{"compound": "B1 LiCl", "method": "DFT (PBEsol)", "mean atomic volume [Å^3/atom]": 16.2, "experiment": "volume = 17.00 Å³/atom (diffraction)"}
{"compound": "RbO3Br", "space_group": "R3m", "method": "BLYP", "remark": "doubtful: it relaxed to a cell whose proportions differ from the given one's by over 8%", "mean atomic volume [Å^3/atom]": 20.6}
{"compound": "tetragonal InSn intermetallic", "space_group": "P4/mmm, #123", "method": "PET-OMat-S (machine-learned potential)", "mean atomic volume [Å^3/atom]": 28.0}
{"compound": "Y2C", "space_group": "R-3m", "system": "+3% uniaxial strain along [0001]", "method": "DFT (PBEsol)", "mean atomic volume [Å^3/atom]": 22.8, "experiment": "unstrained Y2C (R-3m): volume = 22.71 Å³/atom (diffraction)"}
{"compound": "rhombohedral barium silicide BaSi₂", "space_group": "R-3m, #166", "method": "r2SCAN meta-GGA", "mean atomic volume [Å^3/atom]": 27.5, "experiment": "BaSi2 (P-3m1): volume = 25.20 Å³/atom (diffraction)"}
{"compound": "delafossite CuGaO₂", "system": "at 10 GPa", "method": "DFT (PBEsol)", "mean atomic volume [Å^3/atom]": 10.3, "experiment": "CuGaO2 (R-3m) at ambient pressure: volume = 11.32 Å³/atom (diffraction)"}
{"compound": "rhombohedral rubidium lanthanum sulfide RbLaS₂", "space_group": "R-3m, #166", "method": "PET-OMAD-S (machine-learned potential)", "mean atomic volume [Å^3/atom]": 29.7, "experiment": "volume = 30.54 Å³/atom (293 K, diffraction)"}
{"compound": "hexagonal niobium arsenide NbAs", "space_group": "P6₃/mmc, #194", "method": "SCAN", "mean atomic volume [Å^3/atom]": 17.7, "experiment": "NbAs (I41md): volume = 17.39 Å³/atom (diffraction)"}
{"compound": "KZnAs", "space_group": "P63/mmc", "method": "DFT-LDA", "mean atomic volume [Å^3/atom]": 24.3, "experiment": "volume = 26.43 Å³/atom (diffraction)"}
{"compound": "Al", "system": "(001) in-plane biaxial strain of -1.5%", "method": "PET-MAD-S 1.6 (machine-learned potential)", "mean atomic volume [Å^3/atom]": 15.7, "experiment": "unstrained Al (Fm-3m): volume = 16.60 Å³/atom (diffraction)"}
{"compound": "rhombohedral potassium thallium oxide KTlO₂", "space_group": "R-3m, #166", "method": "PET-OMAD-S (machine-learned potential)", "mean atomic volume [Å^3/atom]": 15.6}
{"compound": "rock-salt PbSe", "space_group": "Fm-3m", "method": "DFT (PBEsol)", "mean atomic volume [Å^3/atom]": 28.4, "experiment": "volume = 28.45 Å³/atom (120 K, diffraction)"}
{"compound": "orthorhombic indium chloride InCl", "space_group": "Cmcm, #63", "method": "DFT (PBE)", "mean atomic volume [Å^3/atom]": 30.4, "experiment": "InCl (P213): volume = 29.56 Å³/atom (diffraction)"}
{"compound": "rock-salt ScSb", "space_group": "Fm-3m", "method": "DFT (PBE)", "mean atomic volume [Å^3/atom]": 25.5, "experiment": "volume = 25.05 Å³/atom (diffraction)"}
{"compound": "Ti2AlB", "space_group": "P63/mmc", "method": "DFT (PBEsol)", "mean atomic volume [Å^3/atom]": 14.7}
{"compound": "Mo", "system": "(001) in-plane biaxial strain of -0.8%", "method": "r2SCAN meta-GGA", "mean atomic volume [Å^3/atom]": 15.5, "experiment": "unstrained Mo (Im-3m): volume = 15.58 Å³/atom (diffraction)"}
{"compound": "L12 ScPt₃", "space_group": "Pm-3m, #221", "method": "r2SCAN meta-GGA", "mean atomic volume [Å^3/atom]": 15.7, "experiment": "volume = 15.50 Å³/atom (diffraction)"}
{"compound": "Cu3VSe4", "space_group": "I-43m", "method": "PET-MAD-S 1.6 (machine-learned potential)", "mean atomic volume [Å^3/atom]": 18.3}
{"compound": "orthorhombic hafnium silicide HfSi₂", "space_group": "Fddd, #70", "method": "DFT (PBE)", "mean atomic volume [Å^3/atom]": 16.3, "experiment": "HfSi2 (Cmcm): volume = 16.23 Å³/atom (diffraction)"}
{"compound": "NbAl2", "space_group": "P6/mmm", "method": "DFT (PBEsol)", "mean atomic volume [Å^3/atom]": 16.0}
{"compound": "rock salt SrO", "space_group": "Fm-3m, #225", "method": "DFT-LDA", "mean atomic volume [Å^3/atom]": 16.3, "experiment": "volume = 14.99 Å³/atom (diffraction)"}
{"compound": "rhombohedral AlBNAs", "space_group": "R3m, #160", "method": "LAK", "mean atomic volume [Å^3/atom]": 12.6}
{"compound": "TaNbN2", "space_group": "P4/mmm", "method": "r2SCAN+SOC", "mean atomic volume [Å^3/atom]": 10.7}
{"compound": "hexagonal lithium arsenide Li₃As", "space_group": "P6₃/mmc, #194", "method": "DFT (PBE)", "mean atomic volume [Å^3/atom]": 16.3, "experiment": "volume = 16.27 Å³/atom (diffraction)"}
{"compound": "L12 ScAl₃", "method": "r2SCAN meta-GGA", "mean atomic volume [Å^3/atom]": 17.0}
{"compound": "Ba2Mg4Sb3As", "space_group": "Cm", "method": "PET-OMAD-S (machine-learned potential)", "mean atomic volume [Å^3/atom]": 30.3}
{"compound": "alpha2-Ti₃Ga", "method": "PET-OMAD-S (machine-learned potential)", "mean atomic volume [Å^3/atom]": 15.7, "experiment": "volume = 16.54 Å³/atom (diffraction)"}
{"compound": "cubic Ca", "space_group": "Im-3m, #229", "method": "r2SCAN meta-GGA", "mean atomic volume [Å^3/atom]": 43.3, "experiment": "Ca (Fm-3m): volume = 43.34 Å³/atom (diffraction)"}
{"compound": "cubic Na₃SbSe₄", "system": "(001) in-plane biaxial strain of +1%", "method": "DFT (PBEsol)", "mean atomic volume [Å^3/atom]": 25.6, "experiment": "unstrained Na3SbSe4 (I-43m): volume = 26.38 Å³/atom (diffraction)"}
{"compound": "beta-cristobalite SiO₂", "space_group": "I-42d, #122", "system": "(001) in-plane biaxial strain of -3%", "method": "non-SCC DFTB (tight binding)", "mean atomic volume [Å^3/atom]": 13.4, "experiment": "unstrained SiO2 (P3121): volume = 12.58 Å³/atom (diffraction)"}
{"compound": "omega-phase Ti", "system": "uniaxial strain ε = -0.5% along [1-100]", "method": "GFN1-xTB (tight binding)", "mean atomic volume [Å^3/atom]": 18.2, "experiment": "unstrained Ti (P63/mmc): volume = 17.66 Å³/atom (diffraction)"}
{"compound": "CaAl2Si2-type BaMg₂As₂", "method": "PBE+D3(BJ)", "mean atomic volume [Å^3/atom]": 26.3}